With an optimally tuned hybrid with spin-orbit coupling, we obtain for La2BeSiO6 (Fm-3m) a calculated band gap Eg of 5.81 eV.
Calculations on Re6IrPt (P-6m2) with r2SCAN meta-GGA yield a calculated band gap Eg of 0.00 eV.
With HSE06 hybrid DFT, we obtain for tetragonal Al4GeSiTe2 (I-42m, #121) a calculated band gap Eg of 0.94 eV.
Calculations on hexagonal LiMgHfB6 (P-6m2, #187) with r2SCAN meta-GGA yield a calculated band gap Eg of 0.00 eV.
With HSE06 hybrid DFT, we obtain for tetragonal ZnBe2Te3 (I-4m2, #119) a calculated band gap Eg of 2.66 eV.
Calculations on zinc blende ZnPo with r2SCAN+rVV10 (remark: without spin-orbit coupling) yield a calculated band gap Eg of 0.17 eV.
With HSE06 hybrid DFT, we obtain for hexagonal NaNbSe2 (P6_3/mmc, #194) a calculated band gap Eg of 1.00 eV.
Calculations on AcHg2 (Imma) with DFT (PBEsol) yield a calculated band gap Eg of 0.00 eV.
With GW (G0W0 from HSE06), we obtain for CuAl2Si2As5 (P1) (start: HSE06) a calculated band gap Eg of 1.68 eV.
With r2SCAN meta-GGA, we obtain for rhombohedral PdTe (R3m, #160) a calculated band gap Eg of 0.00 eV. In experiments on PdTe (NiAs type, P63/mmc), the band gap is 0 eV (a metal, no gap).
With DD-RSH-CAM with spin-orbit coupling, we obtain for trigonal Hf(SeO3)2 (P-3, #147) a calculated band gap Eg of 6.82 eV.
Calculations on cubic Tb2Pd2O7 (Fd-3m, #227) with HSE06 hybrid DFT (remark: 4f levels left out) yield a calculated band gap Eg of 2.59 eV.
Calculations on C14 Laves phase Mg2Cu3Si with r2SCAN meta-GGA yield a calculated band gap Eg of 0.00 eV.
Calculations on tetragonal NaInTe2 (I-42d, #122) with r2SCAN meta-GGA yield a calculated band gap Eg of 1.78 eV.
With r2SCAN+U, we obtain for orthorhombic Sr2MoO4 (Immm, #71) a calculated band gap Eg of 0.00 eV. Measurements on Sr2MoO4 (I4/mmm) find a band gap of 0 eV (a metal, no gap).
With HSE06 hybrid DFT, we obtain for Cu2O (P6422) a calculated band gap Eg of 0.10 eV. As measured, Cu2O (Pn-3m) has a band gap of 2.1 eV (298 K).